compound & symmetry & system & theory & atomic volume [Å³/atom] & measured \\
\hline
YSc4GaN6 & Cmmm & -0.8% biaxial strain in the (010) plane & r2SCAN meta-GGA & 11.6 & - \\
InGaSe3 & R32 & - & DFT (PBEsol) & 23.3 & - \\
trigonal H2CdO2 & P-3m1 & -1.5% uniaxial strain along [0001] & DFT-LDA & 8.9 & unstrained H2CdO2 (Cm): volume 9.85 Å³/atom (diffraction) \\
trigonal Cd3SeTe2 & P3m1 & at 6 GPa & bond-order (force field) & 28.1 & - \\
tetragonal Pd2LaSb2 & P4/nmm & +0.5% biaxial strain in the (100) plane & DFT (PBEsol) & 22.3 & - \\
AlBN2 & P-6m2 & - & PBE+D3 & 11.5 & - \\
MgCd3Se4 & P3m1 & - & DFT (PBE) & 29.1 & - \\
orthorhombic ordered Ga0.2Al0.8P & Imm2 & at 1.5 GPa & DFT (PBEsol) & 20.1 & - \\
monoclinic ordered W0.5Mo0.5Si2 & P2 & -2.4% biaxial strain in the (001) plane & DFT (PBEsol) & 12.9 & - \\
monoclinic ordered Ge0.5Si2.5N4 & Pm & +3% biaxial strain in the (010) plane & DFT (PBEsol) & 11.3 & - \\
hcp Ag & P63/mmc & - & WC & 16.9 & volume 17.81 Å³/atom (diffraction) \\
tetragonal Cu2HfSrSb4 & P4mm & at 4 GPa & DFT (PBE) & 22.2 & - \\
tetragonal AlHgLuC2 & P-4m2 & - & DFT (PBE) & 16.6 & - \\
trigonal ordered Cd0.5Zn0.5Te & P3m1 & +3% biaxial strain in the (0001) plane & DFT (PBEsol) & 32.0 & - \\
wurtzite aluminum nitride & - & -0.8% uniaxial strain along [11-20] & PET-MAD-S 1.6 (machine-learned potential) & 10.4 & unstrained AlN (P63mc): volume 10.43 Å³/atom (diffraction) \\
double perovskite TiLa2MgO6 & - & - & CHGNet 0.3.0 (machine-learned potential) & 12.5 & volume 12.10 Å³/atom (diffraction) \\
BP & P-6m2 & - & DFT-LDA & 15.4 & BP (F-43m): volume 11.68 Å³/atom (diffraction) \\
orthorhombic Ga2InAs3 & Imm2 & at 1 GPa & DFT (PBEsol) & 24.0 & - \\
trigonal ordered Sc0.25Ga0.25Al0.5N & P3m1 & - & DFT-LDA & 11.4 & - \\
tetragonal Sn2GeC & P-4m2 & at 2 GPa & PET-OMat-S (machine-learned potential) & 22.0 & - \\
trigonal ordered Hf0.5Zr0.5N & P-3m1 & -0.75% uniaxial strain along [11-20] & MACE-MPA-0 (machine-learned potential) & 11.9 & - \\
ZrWN2 & P-3m1 & - & DFT (PBEsol) & 10.9 & - \\
R8 germanium & - & - & GFN1-xTB (tight binding) & 22.4 & Ge (Fd-3m): volume 22.63 Å³/atom (diffraction) \\
cubic ordered Hf0.25Zr0.75C & Pm-3m & - & r2SCAN meta-GGA & 12.9 & - \\
hexagonal WSi2 & P6222 & -1.5% biaxial strain in the (0001) plane & MACE-MPA-0+D3(BJ) (machine-learned potential) & 12.9 & unstrained WSi2 (I4/mmm): volume 13.48 Å³/atom (diffraction) \\
rhombohedral Sc2GaLaO6 & R3 & -2.4% biaxial strain in the (10-10) plane & PET-OMAD-S+D3(BJ) (machine-learned potential) & 11.6 & - \\
1T-hafnium diselenide & - & - & r²SCAN+D3(BJ) & 25.2 & - \\
rhombohedral ordered InGa0.5Al0.5O3 & R3 & +3% uniaxial strain along [0001] & DFT (PBE) & 11.3 & - \\
cubic AuCa2N & Fm-3m & - & r2SCAN meta-GGA & 18.9 & AuCa2N (Cmcm): volume 19.89 Å³/atom (diffraction) \\
hexagonal ReTi2WS8 & P-6m2 & +1.6% biaxial strain in the (0001) plane & PBE+D3(BJ) & 18.2 & - \\
tetragonal WGeSi & I4mm & -2% biaxial strain in the (001) plane & PET-OMat-S (machine-learned potential) & 14.1 & - \\
A15 vanadium-gallium & Pm-3n & +1.5% uniaxial strain along [001] & DFT (PBE) & 13.8 & - \\